First-principles data

Crystal  Space group  System  Method  Remark  Static dielectric constant κ  experiment
trigonal zinc silicon nitride (ZnSiN<sub>2</sub>)  P3m1, no. 156  -  GGA-PBEsol  doubtful  10.6  -
hexagonal tungsten dinitride (WN<sub>2</sub>)  P6<sub>3</sub>/mmc, no. 194  -2.4% axial strain in the [0001] direction  GGA-PBE  -  14.2  -
monoclinic ZnMgO<sub>2</sub>  C2/m, no. 12  +3% axial strain in the [010] direction  r2SCAN meta-GGA  -  17.7  -
monoclinic Si<sub>2</sub>CO<sub>6</sub>  C2, no. 5  -  DFT-LDA  -  5.6  -
3C-aluminum nitride  -  under biaxial strain of +1% in the (111) plane  PW91  -  8.7  AlN (F-43m): static permittivity = 8.07 (film, from the ellipsometric dielectric function)
rhombohedral BiKTe<sub>2</sub>  R-3m, no. 166  -  GGA-PBE  doubtful  33.3  -
orthorhombic ZnCdSSe  Pmm2, no. 25  +1.6% [001] uniaxial strain, lateral dimensions fixed  GGA-PBE  doubtful  11.2  -
rhombohedral InScN<sub>2</sub>  R-3m, no. 166  -  GGA-PBEsol  -  42.6  -
trigonal tin dioxide (SnO<sub>2</sub>)  P3<sub>1</sub>21, no. 152  -  DFT-LDA  -  10.3  SnO2 (cassiterite, P42/mnm): static permittivity = 14 (natural mineral grains)
gallium nitride (GaN)  -  -  GGA-PBEsol  -  10.4  static permittivity = 9 (hexagonal, 298 K)
rhombohedral Cu<sub>3</sub>TeS<sub>3</sub>Cl  R3m, no. 160  -  GGA-PBEsol  doubtful  13.4  -
wurtzite zinc telluride  -  under biaxial strain of +2.4% in the (0001) plane  GGA-PBE  doubtful  12.4  unstrained ZnTe (zincblende): static permittivity = 10.1 (clamped)
orthorhombic AlGaN<sub>2</sub>  Pmc2<sub>1</sub>, no. 26  -3% axial strain in the [010] direction  GGA-PBEsol  -  9.3  -
alpha-lithium aluminate  -  -1.5% axial strain in the [0001] direction  r2SCAN meta-GGA  -  10.6  -
Al3P2As  I-4m2  -  GGA-PBE  -  10.8  -
monoclinic Sn<sub>2</sub>S<sub>3</sub>Se  Cm, no. 8  under biaxial strain of -1.5% in the (100) plane  PBE+D3(BJ)  doubtful  15.9  -
SnTiGe₂O₈  Cmmm, no. 65  on the lattice of HfSnGe2O8  GGA-PBEsol  -  31.5  -
CsCl-type cesium iodide  Pm-3m, no. 221  -  GGA-PBE  -  9.3  static permittivity = 6.6 (300 K)
tetragonal CaLiSb  P4/nmm, no. 129  -  GGA-PBEsol  doubtful  19.1  -
hexagonal sodium iodide (NaI)  P6<sub>3</sub>/mmc, no. 194  -  PBE+D3(BJ)  -  5.1  NaI (NaCl structure, Fm-3m): static permittivity = 7.28 (288 K, at 1 MHz)
Ag3NbS4  P-43m  -  GGA-PBE  -  5.3  -
monoclinic SnGeO<sub>4</sub>  P2/c, no. 13  under biaxial strain of -2.4% in the (100) plane  r2SCAN meta-GGA  -  12.8  -
willemite-II silicon nitride  -  under biaxial strain of -1% in the (111) plane  GGA-PBE  -  9.4  unstrained Si3N4 (phase not stated): static permittivity = 7.5 (300 K)
ScAlN2  P4/mmm  at 9 GPa  GGA-PBE  doubtful  58.9  -
LaYO3  P3m1  -  GGA-PBEsol  -  21.9  LaYO3 (Pnma): static permittivity = 29 (film, La2O3 and Y2O3 combined 1:1)
tetragonal GaInHgTe<sub>4</sub>  I-4, no. 82  -  GGA-PBE  doubtful  15.9  -
YAlO3  R32  -  GGA-PBEsol  -  18.0  YAlO3 (Pnma): static permittivity = 16 (298 K)
Al5Sb4As  I-4  -  GGA-PBEsol  -  13.1  -
tetragonal lead titanate  -  under biaxial strain of +1% in the (001) plane  GGA-PBEsol  doubtful  146.7  unstrained PbTiO3 (perovskite, P4mm): static permittivity = 200 (approximate value)
rutile magnesium fluoride  P4<sub>2</sub>/mnm, no. 136  under biaxial strain of -1.2% in the (001) plane  GGA-PBEsol  -  5.4  unstrained MgF2 (P42/mnm): static permittivity = 5.5
calcite-type cadmium carbonate  -  -  GGA-PBE  -  10.2  -
Pb2ZrTiO6  P4mm  -  GGA-PBEsol  -  128.2  PbZr0.5Ti0.5O3 (tetragonal perovskite, mainly c-axis oriented, slight rhombohedral content, P4mm): static permittivity = 250 (film, along c, 300 K, LCR meter)